First-principles data

We ran SevenNet-l3i5 (machine-learned potential) on As2CaCo2 in I4/mmm and found that its atomic volume is 16.7 Å^3/atom.
We ran WC on beta-MoGe2 in I4/mmm and found that its atomic volume is 14.9 Å^3/atom. When MoGe2 (Pnma) is measured, the volume is 15.65 Å³/atom (diffraction).
We ran HSE06 on AgAu3Sb in C2/c and found that its atomic volume is 19.0 Å^3/atom.
When Co5Si4W in P4/mmm is calculated with PET-OMat-S (machine-learned potential), the atomic volume is 11.2 Å^3/atom.